{"formula": "ZnIn2S4 (zinc indium sulfide)", "sg": "R3m", "case": "sheet, 2L", "xc": "v2-sregTM", "calculated energy band gap [eV]": 0.00, "measured": "ZnIn2S4 (hexagonal layered, P63mc): optical gap = 2.98 eV (few layers, 2 layers, optical absorption)"}
{"formula": "BaCaPb", "sg": "P4/nmm", "case": "(101) face, 4.4 Å thick", "xc": "HISS", "calculated energy band gap [eV]": 0.44}
{"formula": "Ti2HfSnS8", "sg": "P-1", "xc": "HSE06+D3(BJ)", "calculated energy band gap [eV]": 0.55}
{"formula": "Sn5Ge3O8", "sg": "Pmm2", "case": "sheet, 2L", "xc": "DFT (LDA)", "calculated energy band gap [eV]": 0.55}
{"formula": "BaGaTaO5", "sg": "C2/c", "case": "(010) face, 9.4 Å thick", "xc": "hybrid DFT (HSE06)", "calculated energy band gap [eV]": 2.63}
{"formula": "fluorite-type mercuric fluoride", "case": "(110) face, 9.8 Å thick", "xc": "vdW-DF", "calculated energy band gap [eV]": 1.44}
{"formula": "WPd4", "sg": "I4/m", "xc": "HISS+SOC", "calculated energy band gap [eV]": 0.00}
{"formula": "Cr3Co", "sg": "Pm-3n", "xc": "DFT (r2SCAN)", "calculated energy band gap [eV]": 0.00}